DFT results

GW (G0W0 from LDA) predicts that 1T-SnSe2 (P-3m1) has a theoretical band gap of 0.8 eV. Experimentally, it has a band gap of 1.0 eV.
r²SCAN predicts that NbMoC2 (P4/mmm) has a theoretical band gap of 0.0 eV.
PBE+D3(BJ) predicts that Al4Te2SeS (P3m1) has a theoretical band gap of 0.9 eV.
HSE06@PBE predicts that CdZn3O4 (P1) (P1 configuration, 42% heteroatomic pairs) has a theoretical band gap of 1.9 eV. Experiment gives CdZn3O4 (alloy, P63mc) a band gap of 2.46 eV (film, near-band-edge luminescence).
PBE+D3(BJ) gives CaMg3H8 (Immm) (P = 1.5 GPa) a theoretical band gap of 2.7 eV.
GGA-PBE gives InAl2N2As (Imm2) a theoretical band gap of 0.0 eV.
DFT-LDA predicts that InGaPSb (P3m1) (ε_biax = +2% in the (0001) plane) has a theoretical band gap of 0.0 eV.
DFT-LDA predicts that 10H-ZnS (P63mc) (+3% uniaxial strain along [0001]) has a theoretical band gap of 2.2 eV. Measurements on unstrained ZnS (phase not stated) find a band gap of 3.8 eV (direct).
HSE gives pyrochlore silver tantalate (Fd-3m) (+2.4% biaxial strain parallel to (110), zero out-of-plane strain) a theoretical band gap of 2.4 eV.
r²SCAN+rVV10 gives SrZrO3 (SZO) (P4/mbm) a theoretical band gap of 3.8 eV.
GGA-PBEsol predicts that Ti3Hf2C2N3 (Cm) (ε_biax = -1.5% in the (010) plane) has a theoretical band gap of 0.0 eV.
vdW-DF-C09 predicts that monoclinic Ni4B3 (ε_biax = -2% in the (100) plane) has a theoretical band gap of 0.0 eV.